Calculated properties

HSE06 run on FePd3 (I4/mmm) finished: formation energy from the elements = -0.3 eV/atom; vs experimental value: FePd3 (Pm-3m): formation enthalpy = -0.1658 eV/atom (high-temperature direct synthesis calorimetry)
PET-MAD-S 1.6+D3(BJ) (machine-learned potential) run on thorianite (ThO2), -2.25% uniaxial deformation along [111], cell otherwise fixed finished: strain energy = 5.835 meV per atom, applied uniaxial stress (σ > 0 for tension) = -5.683 GPa
rVV10 run on SnPtS2Se2 (P-6m2) finished: D(E) averaged from about 0.2 eV below to about 0.2 eV above EF = 0.472 states/eV per atom
r²SCAN run on MgPb2Sn2Te5 (Imm2) finished: lowest optical phonon frequency at Γ (imaginary shown as negative) = -48.71 cm⁻¹
LDA run on AsSeCl (P3m1), biaxially strained by +3% in the (0001) plane finished: volume per atom = 23 Å³/atom
HSE06 run on AgSnGaF6 (P312) finished: calculated bandgap = 4.2 eV
PBEsol run on V4WC4 (I4/m) finished: volume per atom = 10 Å³/atom
HSE06 run on AlBN2 (Pmc21), -3.6% equibiaxial strain in (100), other strain components zero finished: calculated bandgap = 6.1 eV